Within r²SCAN, a neutral Te self-interstitial in alpha-MnTe (36-atom host supercell) is found to have an electronic DOS in a window of about ±0.4 eV centered on the Fermi energy of 0.089 states/eV per atom, a net μ_spin per cell of 0.001 μB and a largest on-site spin moment of 4.276 μB. A sheet of Br1 Mo1 Te4 in P-1 (layer count 1) was studied in vdW-DF-cx, where its theoretical smallest valence-to-conduction band gap at the same k-point equals 1.049 eV. In the lab, RuAl (Pm-3m) shows a volume of 13.39 Å³/atom (diffraction). B2 RuAl in Pm-3m was studied in r²SCAN, where its volume equals 13.3 Å^3/atom. Al3 As2 In1 N2 in P3m1 was studied in RPBE (remark: doubtful: it includes the strain energy of another functional's geometry), where its formation energy referenced to the P3m1 phases of Al2NAs and In2NAs equals -14.74 meV atom⁻¹. Within GGA-PBE, the (1 0 1) surface plane of La1 Mn2 Si2 in I4/mmm (3.8 Å thick film) is found to have a γ_surf of 1.71 J/m². Hf1 In2 Mg1 O12 Sc4 in C2 was studied in MACE-MPA-0+D3(BJ) (machine-learned potential), where its isotropic shear modulus μ (Hill approximation) equals 23.72 GPa, its Hill Young's modulus E_H equals 66.43 GPa, its frequency of the highest optical mode at Γ in the computed cell equals 756.2 cm-1, its ν (Hill average) equals 0.400, its polycrystalline longitudinal sound velocity equals 5.498 km s⁻¹ and its transverse acoustic velocity v_T in polycrystalline form equals 2.243 km s⁻¹. Ga1 In1 O6 Y2 in R3 was studied in GGA-PBEsol, where its electron band mass equals 0.34 mₑ. Al3 Nb1 Ti2 in P-3m1 was studied in DFT-LDA (remark: doubtful: it includes the strain energy of another functional's geometry), where its formation energy per atom equals -0.28 eV atom⁻¹. Within HSE06@PBE, the (100) surface of InGaP2 in Pmn21 (10.0 Å film) is found to have an ionization energy of 5.67 eV. Within DFT-LDA, the (110) surface of CoNiIn2 in P4/mmm (8.6 Å film) is found to have a WF of 4.84 eV. In the lab, O2 Ti1 (rutile, P42/mnm) shows an electron affinity of 4 eV. The (0 0 1) surface plane of O2 Ti1 in Pnma (4.5 Å thick film) was studied in GGA-PBEsol, where its conduction band minimum below the vacuum level equals 4.19 eV. Within PET-OMat-S (machine-learned potential), neutral interstitial H in Al1 Cu1 Ti2 in P4/mmm (pure-element reservoirs, 32-atom supercell) is found to have an E_form of -0.26 eV. Within GGA-PBEsol, N1 Na3 O6 P2 in Imm2 is found to have an average nearest-neighbor distance around P (CN = 2) of 1.523 angstrom. Cu2 Ti1 in Cmcm was studied in DFT-LDA, where its theoretical E_gap equals 0.00 eV. The (11-20) surface of LuLa in P-6m2 (10.6 Å film) was studied in r²SCAN, where its WF equals 2.80 eV. Within GGA-PBE, the (1 1 0) surface plane of In1 N2 Sc1 in P4/mmm (9.1 Å thick film) is found to have a theoretical smallest valence-to-conduction band gap at the same k-point of 0.634 eV. Measurements on HfO2 (phase not stated) find a smallest direct gap of 5.9 eV. rutile HfO2 in P42/mnm was studied in vdW-DF-C09, where its theoretical smallest valence-to-conduction band gap at the same k-point equals 3.684 eV. Bi1 In1 Se3 in P21/m was studied in PBE+D3, where its theoretical smallest valence-to-conduction band gap at the same k-point equals 0.412 eV. Within GGA-PBEsol, the (1 0 0) surface plane of Al6 Cu1 in C2/m (16.8 Å thick film) is found to have an electronic DOS in a window of about ±0.2 eV centered on the Fermi energy of 0.412 states/eV per atom. The (100) surface of Ga2AlAs3 in Imm2 (6.1 Å film) was studied in GGA-PBE, where its ionization energy equals 5.14 eV. Within PBE+D4, Al1 B4 In1 N3 P3 in Cm (remark: doubtful: it includes the strain energy of another functional's geometry) is found to have a formation energy per atom of -0.28 eV atom⁻¹. Bi2 O6 Zn1 in Pmn21 was studied in GGA-PBEsol, where its isotropic shear modulus μ (Hill approximation) equals 43.06 GPa, its Hill Young's modulus E_H equals 111.2 GPa, its ν (Hill average) equals 0.291, its polycrystalline longitudinal sound velocity equals 4.274 km s⁻¹, its transverse acoustic velocity v_T in polycrystalline form equals 2.319 km s⁻¹ and its θ_D^el equals 324.8 K. Within r²SCAN, the (10-10) surface plane of wurtzite AlN (8.1 Å thick film) is found to have an avg. NN distance r_NN of 1.817 angstrom, a separation of the film's two opposite outermost atomic planes of 6.168 angstrom and a shortest nearest-neighbor distance of 1.760 angstrom. Within SevenNet-0 (machine-learned potential), As3 N5 in Imm2 is found to have a bulk elastic modulus of 69 GPa. A neutral Se-on-Te antisite in a sheet of InGaSeTe (36-atom cell) was studied in GGA-PBEsol (remark: doubtful), where its ionization energy equals 5.04 eV. The (0 1 0) surface plane of Al1 B1 N2 in Pmc21 (20.1 Å thick film) was studied in PW91, where its conduction band minimum below the vacuum level equals 3.21 eV. The (0001) surface plane of hexagonal NbSi2 (8.8 Å thick film) was studied in r²SCAN, where its avg. NN distance r_NN equals 2.568 angstrom, its separation of the film's two opposite outermost atomic planes equals 6.603 angstrom and its shortest nearest-neighbor distance equals 2.546 angstrom. Within DFT-LDA, substitutional Al on the Ge site in Ge1 Si11 in P3m1 (site fraction 1/4) is found to have a substitutional energy of 0.73 eV. The (11-20) surface plane of Ag1 Au1 In2 O4 in P-6m2 (8.2 Å thick film) was studied in GGA-PBEsol, where its γ_surf equals 0.94 J/m². Ge2 S5 Sn2 Te1 in P21 was studied in PBE0, where its theoretical E_gap equals 2.61 eV. Experiment gives AlAs (F-43m) a band gap of 2.16 eV (298 K). cubic AlAs was studied in PBE0, where its theoretical E_gap equals 2.79 eV. Al1 Ga4 In3 Sb8 in Cm was studied in GGA-PBEsol, where its crystal density equals 5.454 g/cm^3, its avg. NN distance r_NN equals 2.684 angstrom, its a equals 14.59 angstrom, its b-axis lattice constant equals 8.844 angstrom, its c equals 10.58 angstrom and its cell angle beta (conventional cell) equals 133.6 deg.